Simulation summary

r2SCAN run on InAl₅ (P4/mmm), point defect Si(Al) (site 1 of 3), site fraction 1/20 (remark: doubtful: the k-mesh, or the interpolation on it, may be too coarse) finished: unit-cell edge length a = 2.919 Å, unit-cell parameter c = 12.34 Å, mean distance between the dopant and its 12 nearest neighbours = 2.809 Å
r2SCAN run on MgYPd₂ (P4/mmm) finished: unit-cell edge length a = 3.383 Å, unit-cell parameter c = 6.530 Å
r2SCAN run on TiNb₃B₄ (Pmm2), point defect Ga(B) (site 4 of 4), site fraction 1/16 finished: unit-cell edge length a = 3.172 Å, length of lattice vector b = 3.307 Å, unit-cell parameter c = 8.779 Å, mean distance between the dopant and its 2 nearest neighbours = 2.097 Å, per-atom volume change ΔV/V0 = 2.771 %
r2SCAN run on D019 Ti3In (P63/mmc) finished: unit-cell edge length a = 5.900 Å, unit-cell parameter c = 4.771 Å; vs lab value: a = 5.85 Å (Ni3Sn type)
PBEsol run on MnS (I-4m2) finished: unit-cell edge length a = 3.835 Å, unit-cell parameter c = 5.223 Å
r2SCAN run on Ag3SbTe4 (C2/m), Po substituting for Te (next to 4 Ag and 2 Sb), 1 in 12 finished: unit-cell edge length a = 11.77 Å, length of lattice vector b = 8.467 Å, unit-cell parameter c = 4.360 Å, mean distance between the dopant and its 6 nearest neighbours = 3.062 Å, per-atom volume change ΔV/V0 = 0.916 %
r2SCAN run on Cd₅STe₄ (I-4m2), point defect Se(S), site fraction 1/5 finished: unit-cell edge length a = 4.560 Å, unit-cell parameter c = 31.96 Å, mean distance between the dopant and its 4 nearest neighbours = 2.708 Å, per-atom volume change ΔV/V0 = 0.525 %
r2SCAN run on Ru2Co2CuAl5 (P4/mmm) finished: unit-cell edge length a = 2.959 Å, unit-cell parameter c = 14.24 Å
r2SCAN run on Cu₂AlBSe₄ (I-4) finished: unit-cell edge length a = 5.426 Å, unit-cell parameter c = 10.44 Å
r2SCAN run on MoPt₂ (Immm) finished: unit-cell edge length a = 2.760 Å, length of lattice vector b = 3.955 Å, unit-cell parameter c = 8.305 Å, theoretical density = 17.81 g/cm3, mean NN distance = 2.729 Å, shortest interatomic distance = 2.714 Å; vs lab value: a = 2.748, b = 3.915, c = 8.238 Å (diffraction, on the paper's own axes)
r2SCAN run on orthorhombic PtSi (Pnma), point defect Cu(Pt), site fraction 1/16 finished: unit-cell edge length a = 5.591 Å, length of lattice vector b = 3.605 Å, unit-cell parameter c = 5.945 Å, mean distance between the dopant and its 10 nearest neighbours = 2.630 Å, per-atom volume change ΔV/V0 = -0.621 %
r2SCAN run on NiCu₂O₄ (Fddd), point defect Pd(Ni), site fraction 1/4 finished: unit-cell edge length a = 7.770 Å, length of lattice vector b = 7.821 Å, unit-cell parameter c = 9.986 Å, mean distance between the dopant and its 4 nearest neighbours = 2.025 Å, per-atom volume change ΔV/V0 = 2.421 %